Calculated properties

Formula; Space group; Method; Volume [Å³/atom]; measured
Nd₈Ti₈O₁₉Se₉; Pm, No. 6; r2SCAN; 17; -
TlAlO₂; Pna2₁, No. 33; r2SCAN; 15; TlAlO2 (R-3m): volume = 14.90 Å³/atom (diffraction)
Zr₂GeSb₃; P4̄m2, No. 115; r2SCAN; 23; -
ScBeB₄; Cmmm, No. 65; PBE; 8; -
cesium fluoride (CsF); P6₃/mmc, No. 194; r2SCAN; 27; CsF (Fm-3m): volume = 27.11 Å³/atom (diffraction)
MgCr₄SiB₄; Cmmm, No. 65; r2SCAN; 9; -
Lu₂Ir₂Si; Immm, No. 71; r2SCAN+rVV10; 19; -
ZrSe3; Cmcm; r2SCAN+rVV10; 24; ZrSe3 (P21/m): volume = 23.89 Å³/atom (diffraction)
Na₅Bi₂H; C2/m, No. 12; r2SCAN; 26; -
BaHg₂; P6/mmm, No. 191; r2SCAN; 32; -
cesium dibromoiodide (CsIBr₂); R3̄m, No. 166; r2SCAN+rVV10; 38; -
SbTe₂; P3̄m1, No. 164; vdW-DF3-opt2; 32; -